Simulation summary

Within DFT-r2SCAN, Ti3Cu [P4/mmm] is found to have a magnetization M of 1.03 Bohr magnetons per atom.

Within DFT-r2SCAN, Mg₂ZnSbAs [P3m1, #156] is found to have a magnetization M of 0.00 Bohr magnetons per atom.

TiMoRuTe [P4/nmm, #129] (element: Te) was studied in harmonic phonons in HSE06 (as a correction to r²SCAN's), where its rms vibrational amplitude of tellurium along a single axis at 0 K with the HSE06 hybrid functional equals 0.0302 Å and its rms vibrational amplitude of tellurium along a single axis at 298 K with the HSE06 hybrid functional equals 0.056 Å.

Within DFT-r2SCAN, Lu5Zr3Co16 [P-43m] is found to have a volume per atom of 14.3 A^3/atom.

Within Eliashberg theory (on r²SCAN's linear response, with PBEsol's spin-orbit correction), ScTi₂W₂MoC₆ [R3m, #160] (spin-orbit: if heavy) is found to have a superconducting critical temperature T_c from the isotropic Eliashberg equations of 5.5 K, a T_c (anisotropic Eliashberg, r2SCAN, any SOC correction included) of 6.1 K, an electron-phonon coupling strength of 0.70, an α²F-weighted log-average phonon energy from r2SCAN, including any correction for SOC of 20.9 meV, an electronic heat capacity coefficient calculated with r2SCAN, after any correction for spin-orbit interaction of 9.90 mJ/(mol K²) and a defect-free London length λ_L calculated with r2SCAN, including the spin-orbit correction if any of 107 nm.

Within DFT-r2SCAN, the RuOs₂B₆ (130) surface [Pmmn, #59] is found to have a work function Φ of 5.45 eV.

Mg₂TaCu₃As₄ [P-42m, #111] was studied in HSEsol, where its magnetization M equals 0.00 Bohr magnetons per atom.

Within r²SCAN+U, LaGdCuO₄ [Pbcm, #57] is found to have a computed VBM–CBM gap of 1.38 eV. When LaGdCuO4 (phase not stated) is measured, the optical gap is 1.8 eV (single crystal, in the basal plane, 290 K, charge-transfer gap, taken at optical conductivity peak, reflectivity).

Within r²SCAN+rVV10, CuAlGe₂N₄ [Pc, #7] is found to have a magnetization M of 0.00 Bohr magnetons per atom.

zirconium monosilicide (ZrSi) [Fm-3m, #225] was studied in DFT-r2SCAN, where its ρ equals 5.03 g/cm³, its E_coh equals 5.93 eV/atom and its N(E_F) equals 0.197 per eV per atom. As measured, ZrSi (phase not stated) has a density of 5.56 g/cm³ (X-ray).

Within r²SCAN+U, chromia (Cr₂O₃) [Pbca, #61] is found to have a shear modulus μ of 124 GPa and an E-modulus of 317 GPa. As measured, Cr2O3 (R-3c) has a shear modulus of 129 GPa and a Young's modulus of 276 GPa (probably elevated).

Within DFT-r2SCAN, LiLa₂NbO₆ [P2₁/c, #14] is found to have a volume per atom of 12.9 A^3/atom.

Within DFT-r2SCAN, Cs₄CaP [P4/nmm, #129] is found to have a ρ of 2.35 g/cm³, an energy relative to the most stable decomposition products of 37 meV per atom, an E_coh of 1.82 eV/atom and a N(E_F) of 0.48 per eV per atom.

the Zr₂BeB₃ (20-21) surface [P6/mmm, #191] was studied in DFT-r2SCAN, where its work function Φ equals 4.00 eV.

TiNiSb [F-43m, #216] was studied in r²SCAN+rVV10, where its ρ equals 7.42 g/cm³, its energy relative to the most stable decomposition products equals 47 meV per atom, its E_coh equals 4.77 eV/atom and its N(E_F) equals 0.74 per eV per atom.

Mg₅ZnGa₂ [I4/mcm, #140] was studied in DFT-r2SCAN, where its magnetization M equals 0.00 Bohr magnetons per atom.

Within G₀W₀@PBEsol, Fe₃Co₂Rh₃ [R-3m, #166] (start: PBEsol) is found to have a G0W0/PBEsol hot-electron lifetime at 2 eV of 1.9 fs, an electron IMFP at 2 eV from PBEsol-based G0W0 of 1.4 nm, a G0W0/PBEsol hot-hole lifetime at 2 eV of 3.2 fs, a hot-hole inelastic scattering length at 2 eV by G0W0 starting from PBEsol of 0.6 nm, an electron IMFP at 5 eV from PBEsol-based G0W0 of 1.2 nm and a ratio of majority-spin to minority-spin electron inelastic mean free paths at 2 eV (G0W0 on PBEsol) of 12.2.

Within DFT-r2SCAN, the (0001) surface of Mg6GaSi2 [P-3m1] is found to have a work function Φ of 3.51 eV.

Within DFT-HSE06, SiSF8 [R3m] is found to have a computed smallest direct gap of 7.13 eV.

stannite-type Cu₂ZnSiTe₄ (temperature: 600, bands: hse06, carriers: electrons, doping: 19) was studied in r²SCAN's bands fitted to HSE06's (with spin-orbit coupling), where its HSE06 band gap of the underlying bands, including spin–orbit coupling equals 0.92 eV.

Ca₄LaN₃ [R-3m, #166] was studied in vdW-DF-cx, where its ρ equals 3.18 g/cm³, its energy relative to the most stable decomposition products equals 14 meV per atom and its N(E_F) equals 0.24 per eV per atom.

Within DFT-r2SCAN, FeTi₄W₂Si₄N₁₃ [P2₁/m, #11] is found to have a formation energy per atom of -1.26 eV/atom.

The (111) surface of triiron silicide (Fe₃Si) [Pm-3n, #223] was studied in DFT-r2SCAN, where its γ_surf equals 2.21 J m-2.

Within a learned potential, on a structure that the potential relaxed and DFT didn't, Sr7Ca2Ge3N6 [P4/mbm] is found to have a volume of the MLFF-optimized structure without DFT optimization of 20.90 A^3/atom, a formation energy from a machine-learning potential on its own relaxed structure without DFT relaxation of -0.673 eV/atom and a MLP-predicted formation energy with respect to competing phases for a structure relaxed by the MLP only, without DFT of 80 meV per atom.

Ni₅PdSb₂ [I-4m2, #119] was studied in DFT-r2SCAN, where its largest atom-resolved magnetic moment equals 0.31 Bohr magnetons, its spontaneous magnetization equals 0.00 T and its absolute spin polarisation at the Fermi level equals 4 %.

Within DFT-r2SCAN, alpha-strontium germanate is found to have a vertical energy gap from the conduction band edge to the next band up of 1.53 eV, a smallest energy separation to the next band among states near the valence band maximum of 0.00 eV, a lowest hole effective mass in any crystal direction of 2.64 m_0, a largest principal effective mass of holes of 6.84 m_0, a magnitude of the exchange splitting of the valence band edge of 0.00 eV and a splitting between the top two valence bands at the VBM of 0.09 eV.

Within PBE0, LuCdF5 [Cc] is found to have a computed VBM–CBM gap of 7.24 eV.

Co4Sn3Sb6S3 [R-3] (temperature: 300) was studied in DFT-r2SCAN, where its lattice thermal conductivity along the c axis at 300 K (BTE, r2SCAN) equals 1.96 W/mK.

Sr2AlTaO6 [P63mc] was studied in DFT-HSE06, where its magnetization M equals 0.00 Bohr magnetons per atom.

Ge₄Mo₃N₉ [P-6m2, #187] was studied in DFT-r2SCAN, where its shear modulus μ equals 73 GPa and its E-modulus equals 179 GPa.

CdZnHfS₄ [Imma, #74] was studied in r²SCANh, where its computed smallest direct gap equals 1.62 eV, its ρ equals 5.38 g/cm³ and its energy relative to the most stable decomposition products equals 92 meV per atom.

CaAl2Se4 [Cccm] was studied in r²SCAN+rVV10, where its B_0 equals 40 GPa.